Simulation summary

* S1 Te1 in P63/mmc, #194: DFT-PBEsol volume per atom 22 A^3/atom
* Cd1 Cu2 S2 Sn1 Te2 in Fmm2, #42, P = 2 GPa: r2SCAN+rVV10 volume per atom 24 A^3/atom
* Rb2PdC2 in P-3m1: DFT (r2SCAN) volume per atom 27 A^3/atom [measured: volume 26.30 Å³/atom (diffraction)]
* Au2 Ga1 Sb1 in R3m, #160: hybrid DFT (HSE06) volume per atom 21 A^3/atom
* Mo3Ag in Immm: DFT-PBEsol volume per atom 16 A^3/atom
* Cl2 Se2 Zr1 in P-1, #2: PET-OMAD-S+D3(BJ) (machine-learned potential) volume per atom 23 A^3/atom
* ordered Ta0.5Nb0.5Bi in Pmm2, #25, ε_biax = -2% in the (010) plane: DFT-PBEsol (remark: doubtful: it relaxed to a cell whose proportions differ from the given one's by over 8%) volume per atom 22 A^3/atom
* Zr2Ti2Se3S5 in Cm: rVV10 volume per atom 23 A^3/atom
* Ba2 S3 in Cmc21, #36: WC volume per atom 29 A^3/atom
* ordered Hg0.5Zn0.5Se in Cm, #8, P = 4 GPa: DFT-PBEsol volume per atom 24 A^3/atom
* Na1 Sb1 Te2 Zr2 in R-3m, #166: hybrid DFT (HSE06) volume per atom 27 A^3/atom
* B1 In2 N2 P1 in Imm2, #44: DFT-PBEsol volume per atom 14 A^3/atom
* Bi1 Li2 Sb1 Te4 in P2/m, #10: DFT-PBEsol volume per atom 28 A^3/atom
* Cs1 Lu1 Se1 Te1 in R3m, #160: PET-OMat-S (machine-learned potential) volume per atom 35 A^3/atom
* Be1 Cd1 Hg1 Te3 in Imm2, #44: DFT-PBEsol volume per atom 30 A^3/atom
* KPdS6Br in P312: DFT-PBEsol volume per atom 26 A^3/atom
* In1 Pd1 Sn1 in F-43m, #216: PET-OMat-S (machine-learned potential) volume per atom 23 A^3/atom
* Cu3 Hg2 Ti1 in P-3m1, #164: hybrid DFT (HSE06) volume per atom 15 A^3/atom
* Ca1 Fe1 O1 S1 in P21, #4, ε_biax = +2.4% in the (100) plane: DFT-PBEsol volume per atom 17 A^3/atom [measured: unstrained Ca1 Fe1 O1 S1 (P63mc): volume 17.29 Å³/atom (293 K, diffraction)]
* Ca2 Cd1 S1 Te2 in Immm, #71: DFT-PBEsol volume per atom 27 A^3/atom
* Br1 I1 La2 O2 in P4mm, #99: PBEsol+D3(BJ) (remark: doubtful: it relaxed to a cell whose proportions differ from the given one's by over 8%) volume per atom 22 A^3/atom
* Rb2TeO4 in I4/mmm: DFT (LDA) volume per atom 15 A^3/atom
* Ba4 Mg1 Sn1 in P4/mmm, #123: HISS volume per atom 49 A^3/atom
* tetragonal ZrO2, +3% uniaxial strain parallel to [100]: DFT-PBEsol volume per atom 11 A^3/atom [measured: unstrained ZrO2 (P42/nmc): volume 11.13 Å³/atom (diffraction)]
* Ni3 Pd1 Zn8 in Pm-3m, #221: DFT-PBEsol volume per atom 15 A^3/atom
* Hg1 Mg1 Te4 Zn2 in R3m, #160: DFT-PBEsol volume per atom 31 A^3/atom
* Mg2 S3 Se2 Zn3 in R3m, #160: vdW-DF3-opt2 volume per atom 22 A^3/atom
* Sr2PdAl2Ga in P-6m2: MACE-MPA-0 (machine-learned potential) volume per atom 26 A^3/atom
* Be1 O2 in Pa-3, #205: r2SCAN+D3(BJ)-ATM volume per atom 6 A^3/atom
* Ca1 La2 O6 Ti1 in R3, #146: MACE-MPA-0+D3(BJ) (machine-learned potential) volume per atom 14 A^3/atom
* chalcopyrite BeSiAs2 in I-42d, #122: DFT (LDA) volume per atom 18 A^3/atom
* Al2 Ga1 P2 Sb1 in Imm2, #44: hybrid DFT (HSE06) volume per atom 23 A^3/atom